Calculated properties

rutile HfO2 by HSE06 -> theoretical smallest direct gap 5.632 eV [lab value: HfO2 (phase not stated): smallest direct gap = 5.9 eV]
Fe1 Ni3 Pd1 Pt3 (P4mm) by PBEsol -> volume 12.9 Å³ per atom
C1 Mo1 N1 Ta1 (P3m1), +1% biaxial strain in the (0001) plane by PBEsol -> density of states within about 0.4 eV of the Fermi level 0.419 states/eV per atom, energy relative to the unstrained cell 4.595 meV/atom, mean in-plane stress, positive in tension 6.993 GPa
Au5 Pt1 (P-62m), -1% uniaxial strain along [1-100] by r2SCAN -> lattice constant a 4.934 Å, lattice constant c 4.845 Å, density 19.05 g/cm³, mean distance to the nearest neighbour 2.821 Å, shortest distance from Au to its first shell of neighbours 2.796 Å, longest distance from Au to its first shell of neighbours 2.941 Å
BaNd2O4 (Cmcm) by MACE-MPA-0 (machine-learned potential) (remark: without LO-TO splitting) -> highest zone-center phonon frequency 543 cm⁻¹
C4H5N3O2 (P1), at 2 GPa by r2SCAN+D3(BJ) (remark: doubtful: it relaxed to a cell whose proportions differ from the given one's by over 8%) -> mean electron effective mass 2.86 electron masses
Al1 Co3 Ti2 (Cmmm) by PBEsol -> volume 12.3 Å³ per atom
YMn2SnSi (I4mm), -1% uniaxial strain along [110] by r2SCAN -> net magnetic moment 0.00 μB per atom
Nb7 Ru1 (Im-3m) by PBEsol -> volume 16.8 Å³ per atom
Ba1 Fe1 H1 O2 (P4/mmm), spins parallel by r2SCAN (remark: doubtful) -> volume 12.3 Å³ per atom
Ga2 In2 S1 Te3 (Cmmm) by r2SCAN -> formation energy -0.41 eV per atom
CaH2 (Fm-3m), +1% biaxial strain in the (001) plane by r2SCAN -> theoretical smallest direct gap 3.429 eV
Ag1 Te2 Tm1 (R-3m) by PBEsol -> mean Fermi velocity 0.931 10⁵ m/s, spin polarisation near the Fermi level -79.00 %, largest spin moment on one atom 1.425 μB
C8H18N2O4 (C2/m), at 2 GPa by rVV10 (remark: without LO-TO splitting) -> highest zone-center phonon frequency 3073 cm⁻¹
Hg1 Mg2 Se1 Te4 Zn2 (Cm), +1% biaxial strain in the (010) plane by r2SCAN -> mean electron effective mass 0.11 electron masses
Mg1 O5 V2 (Cmcm), +1.12% shear strain between [001] and [100] by HSE06 -> largest spin moment on one atom 1.030 μB
Pd1 Rh1 V6 (Pm-3) by LDA -> density of states within about 0.2 eV of the Fermi level 1.179 states/eV per atom
In2 Ni1 Pd1 (Pmm2), +1% biaxial strain in the (001) plane by optB86b-vdW -> density of states within about 0.4 eV of the Fermi level 0.429 states/eV per atom
Ni5 Pt1 Ru4 (Amm2) by PBEsol -> formation energy 0.10 eV per atom
MnNi2Li (Fm-3m) by r2SCAN (remark: without LO-TO splitting) -> highest zone-center phonon frequency 477 cm⁻¹
Al3 Ir1 Sc1 Sn2 Y2 (Amm2) by HSE06 -> density of states within about 0.2 eV of the Fermi level 0.213 states/eV per atom
Al3 Pt2 (P-3m1), -1% uniaxial strain along [11-20] by r2SCAN -> lattice constant a 4.211 Å, lattice constant c 5.197 Å, density 9.868 g/cm³, mean distance to the nearest neighbour 2.509 Å, shortest distance from Pt to its first shell of neighbours 2.495 Å, longest distance from Pt to its first shell of neighbours 2.994 Å [lab value: unstrained Al3 Pt2 (Ni2Al3 type, P-3m1): a = 4.207, c = 5.173 Å (powder XRD with LaB6 standard); unstrained Al3 Pt2 (phase not stated): density = 9.862 g/cm³ (phase stable below 1794 K, X-ray)]
α-B, +1.6% biaxial strain in the (11-20) plane by PET-OMAD-S (machine-learned potential) -> energy relative to the unstrained cell 5.858 meV/atom, mean in-plane stress, positive in tension 7.963 GPa
C2 Mo1 N4 Ru1 Ta4 (Cm), +1% biaxial strain in the (001) plane by AM05 -> density of states within about 0.4 eV of the Fermi level 0.438 states/eV per atom, energy relative to the unstrained cell 3.176 meV/atom, mean in-plane stress, positive in tension 4.466 GPa
Mo2 Zr5 (I4/mmm) by optB88-vdW -> density of states within about 0.2 eV of the Fermi level 1.188 states/eV per atom
C10H10Ru (Pnma), +3% shear strain between [100] and [001] by r2SCAN50 -> theoretical smallest direct gap 8.436 eV
Ti3AlC (Pm-3m) by rSCAN (remark: doubtful: it includes the strain energy of another functional's geometry) -> formation energy -0.70 eV per atom
Pt1 Si1 Zr1 (Pnma), +3.6% uniaxial strain along [100], other dimensions held by PBEsol -> energy relative to the unstrained cell 18.66 meV/atom, uniaxial stress, positive in tension 9.875 GPa
Mg1 O2 Ta1 (C2/m) by r2SCAN -> mean distance from the Mg site to its 6 nearest neighbours 2.038 Å
Al1 As7 Ga6 In1 Sb1 (Cm), -1.5% uniaxial strain along [001] by PBEsol (remark: doubtful: the gap is so narrow that the bands may be inverted) -> hole mass (harmonic mean over directions) 0.081 m_e
C18H12Cl4 (P-1) by r2SCAN+rVV10 -> formation energy -0.06 eV per atom
As1 I4 O12 Rb1 (C2) by MACE-MPA-0 (machine-learned potential) -> lowest optical phonon at the zone centre (negative if imaginary) 26.07 cm⁻¹